Computed values

r2SCAN meta-GGA predicts that C substituting for N in HfTiN2 in P-3m1 (5.56% C) has a lattice constant a of 3.090 Å, a lattice constant c of 5.343 Å, a mean distance from the doped site to its 6 nearest neighbours of 2.215 Å and a change in volume per atom of 0.534 %.
WC predicts that a neutral vacant zinc site in ZnMgO$_2$ in #156 (referenced to the elemental phases, 36 atoms per supercell, biaxial ε$_∥$ = -1% in (0001)) (remark: doubtful: it includes the strain energy of another functional's geometry) has a formation energy of 6.2 eV.
r2SCAN+SOC gives Bi substituting for Ta in Ti2TaNbRu4 in P4/mmm (1 in 4) (remark: doubtful) a density of states within about 0.4 eV of the Fermi level of 0.709 states/eV per atom.
DFT (PBEsol) gives the (11$\bar{2}$0) surface plane of GaInAs$_2$ in #156 (6.2 Å thick) a surface energy of 0.5 J/m2.
DFT-LDA gives a neutral cesium antisite on the rubidium site in RbCs in #123 (supercell size: 32 atoms) a density of states within about 0.4 eV of the Fermi level of 0.959 states/eV per atom.
HSE03 predicts that the (110) surface plane of Pb$_2$TeS in #123 (6.3 Å thick) has a computed band gap of 1.2 eV.
DFT-LDA gives MoNbO$_4$ in #1 (remark: doubtful) a density of states within about 0.4 eV of the Fermi level of 0.305 states/eV per atom.
PBE+D3(BJ) gives a nanosheet of MoW$_2$S$_6$ in #8 (number of layers: 2) (remark: doubtful) an electron affinity of 4.0 eV.
DFT (PBEsol) predicts that substitutional silicon on the phosphorus site in AlB$_3$P$_2$Sb$_2$ in #35 (1-in-8 replacement) has a density of states within about 0.4 eV of the Fermi level of 0.129 states/eV per atom.
DFT-LDA gives the (100) surface plane of AlIn$_2$Sb$_3$ in #119 (9.2 Å thick) (remark: doubtful: it includes the strain energy of another functional's geometry) a surface energy of 0.6 J/m2.
DFT (PBE) gives a neutral vacant zirconium site (site 2 of 2) in Zr$_2$GeSiO$_8$ in #82 (relative to the pure elements, supercell of 24 atoms) a formation energy of 16.6 eV.
DFT (PBEsol) gives anatase TiO2 in I41/amd a volume of 11 Å³/atom. As measured, TiO2 (I41/amd) has a volume of 11.35 Å³/atom (298 K, diffraction).
DFT-LDA gives the (100) surface plane of mercury(II) sulfate in #31 (9.8 Å thick) an ionization energy of 7.8 eV.
DFT (PBEsol) gives substitutional phosphorus on the nitrogen site (next to 6 W) in W$_2$Ta$_2$CN$_3$ in #156 (1-in-12 replacement) a substitution energy of 1.6 eV.
DFT (PBEsol) predicts that the (10$\bar{1}$0) surface plane of TiZr in #164 (10.5 Å thick) has a mean distance to the nearest neighbour of 2.858 Å, a distance between the film's outermost nuclei of 9.030 Å and a shortest distance between two atoms of 2.762 Å.
PBE+D3(BJ) gives substitutional iodine on the tellurium site (site 3 of 4) in tungsten telluride in #31 (1-in-16 replacement) a substitution energy of 0.3 eV.
DFT (PBE) predicts that the (10-10) surface of NiFe in R-3m (4.4 Å film) has a mean distance to the nearest neighbour of 2.409 Å, a distance between the film's outermost nuclei of 3.332 Å and a shortest distance between two atoms of 2.359 Å.
r2SCAN meta-GGA gives beta-tin(IV) nitride (remark: doubtful: it includes the strain energy of another functional's geometry) a formation energy of 0.2 eV/atom.
PET-OMat-S (machine-learned potential) gives the (010) surface of InGa4As3Sb2 in Imm2 (4.3 Å film) a surface energy of 0.4 J/m2.
DFT (PBE) predicts that the (110) surface plane of zinc blende cadmium(II) selenide in #216 (4.4 Å thick) has a computed band gap of 1.9 eV. As measured, bulk CdSe (zincblende, F-43m) has a band gap of 1.7 eV (300 K).
DFT (PBEsol) predicts that AlB2-type Ga$_2$Ca has a density of states within about 0.2 eV of the Fermi level of 0.491 states/eV per atom and a mean Fermi velocity of 5.681 10⁵ m/s.
SevenNet-0 (machine-learned potential) predicts that the (11-20) surface of CdSiNSb in P3m1 (5.9 Å film) has a surface energy of 0.3 J/m2.
PBE+D3 gives a neutral F interstitial in GeC3 in P-4m2 (32-atom cell) (remark: doubtful) a net spin moment of the cell of 0.000 μB and a largest spin moment on one atom of 0.000 μB.
DFT (PBE) predicts that AlYN$_2$ in #123 has a bulk modulus of 173 GPa.
r2SCAN meta-GGA gives YAuPb in F-43m a density of states within about 0.4 eV of the Fermi level of 0.098 states/eV per atom.
DFT (PBEsol) gives a neutral selenium antisite on the iron site in marcasite-type iron diselenide in #58 (supercell size: 24 atoms) (remark: doubtful: the moment doesn't fit the electron count, so bands are partly filled on this k-mesh) a net spin moment of the cell of 1.852 μB and a largest spin moment on one atom of 0.367 μB.
optB88-vdW gives the (110) surface of WMo2 in I4/mmm (11.1 Å film) a density of states within about 0.2 eV of the Fermi level of 0.772 states/eV per atom.
DFT (PBE) predicts that a neutral gallium self-interstitial in AlGa$_2$In$_3$As$_6$ in #156 (relative to the pure elements, supercell of 36 atoms) (remark: doubtful: it includes the strain energy of another functional's geometry) has a formation energy of 2.4 eV.
DFT (PBEsol) predicts that a neutral vacant niobium site in sulvanite copper niobium sulfide (relative to the pure elements, supercell of 32 atoms) has a formation energy of 5.9 eV.
DFT (PBE) predicts that substitutional carbon on the nitrogen site (next to 6 Zr) in Zr$_2$HfN$_3$ in #164 (8.33% C-doped) has a density of states within about 0.4 eV of the Fermi level of 0.304 states/eV per atom.
DFT (PBEsol) predicts that double perovskite TaScBa$_2$O$_6$ has a lattice constant a of 8.219 Å, a density of 7.137 g/cm³, a mean distance to the nearest neighbour of 2.191 Å and a mean distance from Ba to its 12 nearest neighbours of 2.906 Å. Experimentally, it has a = 8.226 Å (powder, synchrotron X-ray diffraction).
HSE06@PBE gives a sheet of InGa3Se4 in Cm (1 layer) a computed smallest direct gap of 2.692 eV.